- LiBiV4O12 (P-1): LDA theoretical minimum direct energy gap 1.529 eV
- SnO2 (P6222): MACE-MPA-0 (machine-learned potential) volume per atom 23 Å³/atom; vs experiment: SnO2 (P42/mnm): volume 11.92 Å³/atom (diffraction)
- ordered Sr0.5Ba0.5TiO3 (Amm2): HSE06 theoretical band-gap energy 3.6 eV; vs experiment: Sr0.5Ba0.5TiO3 (alloy, Pm-3m): band gap 3.46 eV (film, optical absorption edge)
- Ge1 Ir1 Pt1 Si1 (Pm), (001) biaxial strain, ε = +3%: PBEsol theoretical band-gap energy 0.0 eV
- Si7C4Ge3 (Cm), +1.5% uniaxial strain along [001]: PBE+D3 volume per atom 14 Å³/atom
- Cu1 In1 O8 W2 (C2/c), (001) biaxial strain, ε = -0.5%: PBEsol lattice parameter a 9.497 Å, cell length b 11.58 Å, lattice constant c 4.998 Å, mass density 8.149 g/cm^3, average nearest-neighbour interatomic distance 1.899 Å, shortest Cu nearest-neighbour distance 2.043 Å; vs experiment: Cu1 In1 O8 W2 (C2/c): a = 9.658, b = 11.65, c = 4.986 Å (X-ray diffraction, on the paper's own axes)
- Cu2 Hg1 Si1 Te4 (Ama2): PET-OMat-S+D3(BJ) (machine-learned potential) polycrystalline shear modulus in the Voigt-Reuss-Hill approximation 19.12 GPa, Hill-averaged Young's modulus 51.33 GPa, maximum zone-centre phonon frequency ω_max of the modelled cell 342.2 cm^-1, relative energy E_rel (reference: I-42m ordering) 31.63 meV per atom, isotropic Poisson ratio (VRH) 0.343, longitudinal wave speed c_L in a polycrystal 3.495 km s⁻¹
- ordered In0.4Ga0.6N (R3m), +3% shear deformation between [1-100] and [11-20]: r2SCAN strain energy 3.325 meV per atom, shearing stress (τ) 2.697 GPa
- Ti3AlC2 (P63/mmc): PBEsol elastic constant C33 310.9 GPa, elastic constant C44 127.6 GPa, isotropic Poisson ratio (VRH) 0.182, longitudinal wave speed c_L in a polycrystal 8.968 km s⁻¹, v_t (polycrystal) 5.589 km s⁻¹, Debye temperature (elastic) 791.6 K; vs experiment: Poisson's ratio 0.2 (295 K, pulse-echo ultrasound), longitudinal speed of sound 8.88 km/s (polycrystal, ultrasonic pulse-echo), transverse speed of sound 5440 m/s (312 MAX phase), Debye temperature 758 K (312 MAX phase, from elastic constants)
- 1T-TiTe2, (0001) biaxial strain, ε = -2.4%: r2SCAN+D3(BJ) average DOS within approximately ±0.2 eV of the Fermi level 0.422 states/eV per atom, average band velocity magnitude at E_F 4.438 10⁵ m/s, strain energy 9.320 meV per atom, ⟨σ_∥⟩ (tension positive) -2.307 GPa
- CsNO (Amm2): LDA average DOS within approximately ±0.2 eV of the Fermi level 1.312 states/eV per atom, average band velocity magnitude at E_F 1.860 10⁵ m/s, polycrystalline shear modulus in the Voigt-Reuss-Hill approximation 11.54 GPa, Hill-averaged Young's modulus 31.15 GPa, isotropic Poisson ratio (VRH) 0.350, longitudinal wave speed c_L in a polycrystal 3.249 km s⁻¹
- Fe1 Ni1 Pt2 (P-6m2): EAM (force field) lowest q = 0 optical phonon frequency ν_opt (minus sign if imaginary) 48.17 cm^-1